Simulation summary

Ge2 Hg3 K2 S8 (space group C2); r2SCAN+rVV10; elastic shear modulus: 12.1 GPa; modulus of elasticity: 31.3 GPa; Poisson ratio: 0.29; D<sub>calc</sub>: 4.68 g/cm3; bulk modulus B: 24.1 GPa; elastic anisotropy index Aᵁ: 0.44 [experiment: Ge2 Hg3 K2 S8 (orthorhombic, Aea2): density 4.674 g/cm³ (calculated from X-ray cell)]
C1 Dy3 Sn1 (space group Pm-3m); r²SCAN; elastic shear modulus: 68.4 GPa; modulus of elasticity: 164 GPa; Poisson ratio: 0.20; D<sub>calc</sub>: 8.89 g/cm3; bulk modulus B: 89.5 GPa; elastic anisotropy index Aᵁ: 0.10
In4 La5 Y2 (space group P2/m); r²SCAN; elastic shear modulus: 22.5 GPa; modulus of elasticity: 57.7 GPa; Poisson ratio: 0.28; D<sub>calc</sub>: 6.52 g/cm3; bulk modulus B: 43.6 GPa; elastic anisotropy index Aᵁ: 0.39
vanadium antimonate (space group P2<sub>1</sub>/c); r²SCAN; elastic shear modulus: 110 GPa; modulus of elasticity: 282 GPa; Poisson ratio: 0.28; D<sub>calc</sub>: 5.95 g/cm3; bulk modulus B: 216 GPa; elastic anisotropy index Aᵁ: 1.3 [experiment: VSbO4 (P42/mnm): density 5980 kg/m³]
Ca2 Ge3 In1 Ir2 (space group Cm); r²SCAN; elastic shear modulus: 41.0 GPa; modulus of elasticity: 105 GPa; Poisson ratio: 0.28; D<sub>calc</sub>: 8.40 g/cm3; bulk modulus B: 72.9 GPa; elastic anisotropy index Aᵁ: 1.0
Au1 Pt2 (space group P-3m1); r²SCAN; elastic shear modulus: 44.4 GPa; modulus of elasticity: 125 GPa; Poisson ratio: 0.41; D<sub>calc</sub>: 20.4 g/cm3; bulk modulus B: 228 GPa; elastic anisotropy index Aᵁ: 1.7
Ag2 Ca2 Ge1 (space group C2/c); r²SCAN; elastic shear modulus: 19.6 GPa; modulus of elasticity: 52.6 GPa; Poisson ratio: 0.34; D<sub>calc</sub>: 5.37 g/cm3; bulk modulus B: 54.9 GPa; elastic anisotropy index Aᵁ: 2.7
CaLaCu4 (space group Immm); r²SCAN; elastic shear modulus: 17.9 GPa; modulus of elasticity: 49.1 GPa; Poisson ratio: 0.37; D<sub>calc</sub>: 5.98 g/cm3; bulk modulus B: 62.3 GPa; elastic anisotropy index Aᵁ: 0.33
Ba4 Cu1 Pt2 Zn1 (space group P-6m2); r2SCAN+rVV10; elastic shear modulus: 6.9 GPa; modulus of elasticity: 18.7 GPa; Poisson ratio: 0.36; D<sub>calc</sub>: 6.08 g/cm3; bulk modulus B: 20.2 GPa; elastic anisotropy index Aᵁ: 6.1
N4 Y1 Zr3 (space group Pm-3m); r²SCAN; elastic shear modulus: 161 GPa; modulus of elasticity: 395 GPa; Poisson ratio: 0.22; D<sub>calc</sub>: 6.90 g/cm3; bulk modulus B: 238 GPa; elastic anisotropy index Aᵁ: 0.12
Al2 Mn1 S1 Se3 (space group P1); r²SCAN; elastic shear modulus: 21.9 GPa; modulus of elasticity: 55.7 GPa; Poisson ratio: 0.27; D<sub>calc</sub>: 3.69 g/cm3; bulk modulus B: 40.4 GPa; elastic anisotropy index Aᵁ: 1.1
Mg1 Sc1 Zr1 (space group I4mm); r²SCAN; elastic shear modulus: 35.7 GPa; modulus of elasticity: 89.2 GPa; Poisson ratio: 0.25; D<sub>calc</sub>: 3.79 g/cm3; bulk modulus B: 59.5 GPa; elastic anisotropy index Aᵁ: 1.2
Al2 Se5 (space group I4/m); r2SCAN+rVV10; elastic shear modulus: 26.9 GPa; modulus of elasticity: 62.2 GPa; Poisson ratio: 0.16; D<sub>calc</sub>: 4.38 g/cm3; bulk modulus B: 27.8 GPa; elastic anisotropy index Aᵁ: 0.47
Li8 Mn2 O11 Pa2 (space group P1); r2SCAN+U; elastic shear modulus: 39.9 GPa; modulus of elasticity: 101 GPa; Poisson ratio: 0.27; D<sub>calc</sub>: 5.22 g/cm3; bulk modulus B: 70.7 GPa; elastic anisotropy index Aᵁ: 1.0
C<sub>13</sub>H<sub>12</sub>Cl<sub>2</sub>N<sub>4</sub>OPb (space group P-1); r2SCAN+rVV10; elastic shear modulus: 7.7 GPa; modulus of elasticity: 20.4 GPa; Poisson ratio: 0.33; D<sub>calc</sub>: 2.41 g/cm3; bulk modulus B: 16.5 GPa; elastic anisotropy index Aᵁ: 5.3
β-anhydrous magnesium sulfate; r²SCAN; elastic shear modulus: 37.4 GPa; modulus of elasticity: 84.4 GPa; Poisson ratio: 0.13; D<sub>calc</sub>: 2.86 g/cm3; bulk modulus B: 38.0 GPa; elastic anisotropy index Aᵁ: 0.23 [experiment: MgSO4 (Cmcm): bulk modulus 64.11 GPa (neutron powder diffraction to 6.4 GPa at room temperature); MgSO4 (orthorhombic): density 2.93 g/cm³ (observed density)]
alpha-stannous selenide (space group Pnma); r2SCAN+rVV10; elastic shear modulus: 19.5 GPa; modulus of elasticity: 48.3 GPa; Poisson ratio: 0.24; D<sub>calc</sub>: 6.04 g/cm3; bulk modulus B: 28.8 GPa; elastic anisotropy index Aᵁ: 1.7 [experiment: shear modulus 16 GPa (α), Young's modulus 39 GPa (α), Poisson's ratio 0.22 (α), density 6.18 g/cm³ (orthorhombic distorted rock salt, 300 K), bulk modulus 31.1 GPa (alpha-SnSe, GeS type, orthorhombic Pnma, synchrotron powder XRD in DAC)]
Zr2IrP (space group P21/m); r²SCAN; elastic shear modulus: 75.9 GPa; modulus of elasticity: 198 GPa; Poisson ratio: 0.30; D<sub>calc</sub>: 9.26 g/cm3; bulk modulus B: 164 GPa; elastic anisotropy index Aᵁ: 0.33
La4 Sc3 Se8 Y1 (space group R-3m); r²SCAN; elastic shear modulus: 36.3 GPa; modulus of elasticity: 94.2 GPa; Poisson ratio: 0.30; D<sub>calc</sub>: 5.93 g/cm3; bulk modulus B: 78.0 GPa; elastic anisotropy index Aᵁ: 3.0
Li<sub>2</sub>Mg[B<sub>6</sub>O<sub>7</sub>(OH)<sub>6</sub>]<sub>2</sub>·2H<sub>2</sub>O (space group P-1); r2SCAN+rVV10; elastic shear modulus: 21.4 GPa; modulus of elasticity: 52.8 GPa; Poisson ratio: 0.24; D<sub>calc</sub>: 2.08 g/cm3; bulk modulus B: 26.8 GPa; elastic anisotropy index Aᵁ: 1.8
C3 Ga1 Hf4 (space group P6<sub>3</sub>/mmc); r²SCAN; elastic shear modulus: 144 GPa; modulus of elasticity: 343 GPa; Poisson ratio: 0.19; D<sub>calc</sub>: 11.8 g/cm3; bulk modulus B: 183 GPa; elastic anisotropy index Aᵁ: 0.04
Nb2Te9 (space group P-1); r2SCAN+rVV10; elastic shear modulus: 9.9 GPa; modulus of elasticity: 25.3 GPa; Poisson ratio: 0.28; D<sub>calc</sub>: 6.13 g/cm3; bulk modulus B: 16.1 GPa; elastic anisotropy index Aᵁ: 2.6
MnFe2InC (space group C2/m); r²SCAN; elastic shear modulus: 82.2 GPa; modulus of elasticity: 206 GPa; Poisson ratio: 0.25; D<sub>calc</sub>: 7.70 g/cm3; bulk modulus B: 137 GPa; elastic anisotropy index Aᵁ: 0.18
Ga2 O6 Se1 (space group P4<sub>2</sub>/mnm); r²SCAN; elastic shear modulus: 113 GPa; modulus of elasticity: 290 GPa; Poisson ratio: 0.28; D<sub>calc</sub>: 6.03 g/cm3; bulk modulus B: 211 GPa; elastic anisotropy index Aᵁ: 1.1